Crystal	Symmetry	Case	Theory	Remark	Result	measured
aluminum arsenide	-	thin (110)-oriented layer, thickness ≈ 10 Å, N substituted for the outermost As	rSCAN	-	electron work function 4.9 eV	-
Ni4MgMnSn2	P4/mmm	-	r2SCAN	doubtful: it includes the strain energy of another functional's geometry	ΔH_mix relative to Ni2MnSn (Fm-3m) and Ni2MgSn (Fm-3m) 2.327 meV atom⁻¹	-
monoclinic zirconium ruthenium platinum silicide (Zr4RuPt3Si4)	Pm, No. 6	Bi_Si (site 2 of 4), 1 out of 8	PBE	-	substitutional energy 2.7 eV	-
rhombohedral MgZnGe2O6	R3, No. 146	Cd_Zn, 1 out of 4	PBE	-	lattice parameter a 5.050 Å; c-axis lattice parameter 14.15 Å; average distance from the dopant site to its 3 nearest neighbors 2.163 Å; relative change in volume per atom 1.953 %	-
Sr2HfZrO6	I4/m	(100) surface, 11.6 Å film	PBE	-	E_surf 1.1 J/m^2	-
HfTiO4	P21/m	(010) surface, 7.3 Å film	PBE+U	doubtful: the cells may differ in a second way, such as a distortion that only some of them made, so their differences needn't come from the stated change	calculated E_g 3.6 eV	HfTiO4 (orthorhombic, Pbcn): optical gap = 3.42 eV (film, annealed, indirect allowed transition, XPS Hf:Ti 0.38:0.62, optical absorption)
CuPt-ordered InAlP2	R3m, No. 160	(11-20) face, slab thickness = 4.0 Å	PBEsol	-	CBM depth below vacuum 3.7 eV	-
tetragonal scandium indium nitride (ScInN2)	P4/mmm, No. 123	-	HSE06	-	calculated minimum direct energy gap 1.787 eV	-
monoclinic zirconium niobium nitride (Zr4NbN5)	C2/m, No. 12	O_N (next to 6 Zr), 10% O-doped	WC	doubtful: the cells may differ in a second way, such as a distortion that only some of them made, so their differences needn't come from the stated change	N(E) within ~0.4 eV of E_F 0.311 states/eV per atom	-
orthorhombic titanium tantalum vanadium silicide (Ti2TaVSi4)	Pmm2, No. 25	-	PBE	-	N(E) within ~0.4 eV of E_F 0.578 states/eV per atom	-
Cr2Si2TeS5	-	sheet	WC	not the ground state; doubtful: it includes the strain energy of another functional's geometry	mixing enthalpy ΔH_mix with respect to CrSiTe3 and CrSiS3 in the same 2D structure 14.64 meV atom⁻¹	-
orthorhombic Cs3Cu2AuZr3N6	C222, No. 21	-	PBEsol	-	density ρ 6.002 g/cm3; ⟨d_NN⟩ 2.290 Å; lattice parameter a 5.419 Å; b lattice parameter 16.23 Å; c-axis lattice parameter 6.795 Å; average nearest-neighbor distance around Cu (CN = 4) 2.090 Å	-
trigonal zirconium titanium nitride (ZrTi2N3)	P-3m1, No. 164	Nb_Zr, 25% Nb-doped	PBEsol	-	N(E) within ~0.4 eV of E_F 0.396 states/eV per atom	-
monoclinic indium scandium gallium nitride (In2Sc3GaN6)	Cm, No. 8	-	MACE-MPA-0 (machine-learned potential)	-	G_VRH 49.20 GPa; modulus of elasticity (Hill average) 130.4 GPa; max. Γ phonon freq. (computed cell) 604.8 cm-1; Poisson's ratio (Voigt–Reuss–Hill average) 0.325; isotropic aggregate V_P 6.196 km/s; speed of sound (shear waves, polycrystal) 3.154 km/s	-
trigonal magnesium cadmium zinc oxide (MgCd2Zn3O6)	P31m, No. 157	-	r2SCAN+D4	-	G_VRH 31.19 GPa; modulus of elasticity (Hill average) 86.63 GPa; max. Γ phonon freq. (computed cell) 592.7 cm-1; Poisson's ratio (Voigt–Reuss–Hill average) 0.389; isotropic aggregate V_P 5.465 km/s; speed of sound (shear waves, polycrystal) 2.331 km/s	-
tetragonal strontium cobalt arsenide (SrCo2As2)	I4/mmm, No. 139	(101) face, slab thickness = 11.1 Å	r2SCAN	-	electron work function 4.3 eV	-
Ge3SiO8	C2/m	Sb substituting for Si, 1 in 4	PET-OMat-S (machine-learned potential)	-	substitutional energy 4.2 eV	-
LiAlS2	P3m1	-	PET-MAD-S 1.6 (machine-learned potential)	-	V/N 20 Å3/atom	-
TaNi3	Pmmn	(100) surface, 4.3 Å film	PBE	doubtful	N(E) within ~0.2 eV of E_F 0.752 states/eV per atom	-
tetragonal germanium dioxide	I4/mmm, No. 139	-	r2SCAN+rVV10	-	calculated E_g 3.3 eV	GeO2 (rutile, P42/mnm): band gap = 4.68 eV
orthorhombic gallium aluminum antimonide (GaAlSb2)	Pmc2_1, No. 26	(010) face, slab thickness = 15.0 Å	PBE	-	ionisation energy 4.5 eV	-
tetragonal hafnium zirconium carbide (HfZrC2)	P4/mmm, No. 123	neutral v_Zr, simulation box of 32 atoms	PBEsol	-	N(E) within ~0.4 eV of E_F 0.253 states/eV per atom	-
BAs	-	sheet	PBE+D3	-	ionisation energy 4.9 eV	-
tetragonal Ru-Pd-Zn-Pb compound RuPdZnPb	P4mm, No. 99	(110) face, slab thickness = 11.4 Å	MACE-MPA-0 (machine-learned potential)	-	E_surf 0.7 J/m^2	-
trigonal lead zirconium titanium oxide (Pb3Zr2TiO9)	P3m1, No. 156	-	HSE06	-	calculated E_g 4.1 eV	-
TiSi	Cmmm	(010) surface, 8.3 Å film	PBEsol	-	⟨d_NN⟩ 2.617 Å; film thickness (nucleus to nucleus) 6.160 Å; shortest interatomic distance d_min 2.616 Å	-
hexagonal diamond Sn	P63/mmc	-	PET-OMat-S (machine-learned potential)	-	V/N 37 Å3/atom	Sn (I41/amd): volume = 27.05 Å³/atom (diffraction)
WTe2	Pmn21	sheet, 1 layer	r2SCAN+rVV10	-	electron work function 4.7 eV	WTe2 (Pmn21): work function = 4.9 eV ((001) face, laser ARPES)
rhombohedral magnesium sulfide (MgS2)	R-3m, No. 166	(11-20) face, slab thickness = 4.0 Å	PBE	-	CBM depth below vacuum 4.0 eV	-
Cd3ZnTe4	P-43m	-	PW91	-	calculated largest eigenvalue gap in the neighborhood of the Fermi level 0.749 eV; calculated HOMO-LUMO energy gap ΔE_HL 0.749 eV	-
MgZnO2	I41/amd	neutral O vacancy, 32-atom cell, from the pure elements	optB88-vdW	doubtful: it includes the strain energy of another functional's geometry	formation energy 6.0 eV	-
Au2SnTe3	Imm2	(100) surface, 6.8 Å film	PBE	-	electron work function 4.4 eV	-